First-principles data

## MnWO4 (P2/c)
a Pourbaix diagram (r²SCAN+U, with tabulated energies of ions and oxides) results
maximum percentage of non-O, non-H atoms lost to dissolution or gas evolution at pH 0 from 1.23 to 1.8 V: 50 %
V(O-containing solid products)/V(parent) at maximum ΔG_pbx over 1.23 to 1.8 V, pH 0: 0.8
maximum Pourbaix decomposition energy at pH 0 from 1.23 to 1.8 V: 0.35 eV/atom

## CoSnO3 (cobalt metastannate) (R-3)
a Pourbaix diagram (r²SCAN+U, with tabulated energies of ions and oxides) results
maximum percentage of non-O, non-H atoms lost to dissolution or gas evolution at pH 0 from 1.23 to 1.8 V: 50 %
V(O-containing solid products)/V(parent) at maximum ΔG_pbx over 1.23 to 1.8 V, pH 0: 0.6
maximum Pourbaix decomposition energy at pH 0 from 1.23 to 1.8 V: 0.26 eV/atom

## NiHfWO6 (P42nm)
a Pourbaix diagram (r²SCAN+U, with tabulated energies of ions and oxides) results
maximum percentage of non-O, non-H atoms lost to dissolution or gas evolution at pH 0 from 1.23 to 1.8 V: 67 %
V(O-containing solid products)/V(parent) at maximum ΔG_pbx over 1.23 to 1.8 V, pH 0: 0.5
maximum Pourbaix decomposition energy at pH 0 from 1.23 to 1.8 V: 0.14 eV/atom

## BaCo2(PO4)2 (R-3)
a Pourbaix diagram (r²SCAN+U, with tabulated energies of ions and oxides) results
maximum percentage of non-O, non-H atoms lost to dissolution or gas evolution at pH 0 from 1.23 to 1.8 V: 100 %
V(O-containing solid products)/V(parent) at maximum ΔG_pbx over 1.23 to 1.8 V, pH 0: 0.0
maximum Pourbaix decomposition energy at pH 0 from 1.23 to 1.8 V: 0.19 eV/atom

## NiTaO4 (P2/c)
a Pourbaix diagram (r²SCAN+U, with tabulated energies of ions and oxides) results
maximum percentage of non-O, non-H atoms lost to dissolution or gas evolution at pH 0 from 1.23 to 1.8 V: 50 %
V(O-containing solid products)/V(parent) at maximum ΔG_pbx over 1.23 to 1.8 V, pH 0: 0.7
maximum Pourbaix decomposition energy at pH 0 from 1.23 to 1.8 V: 0.23 eV/atom